First-principles data

GGA-PBEsol predicts that Ca2CdZnSe4 [I-42m] has a calculated band gap of 1.5 eV. rev-vdW-DF2 predicts that nitronium nitrate (N2O5) [P63/mmc] has a volume of 12 Å³ per atom. When it is measured, the volume is 11.89 Å³/atom (diffraction). HLE17 gives trigonal W2Mo2S5Te3 [P3m1] a calculated band gap of 0.0 eV. GGA-PBEsol gives Mn8Ge [I4/mmm] (-1.6% biaxial strain in the (001) plane) a calculated band gap of 0.0 eV.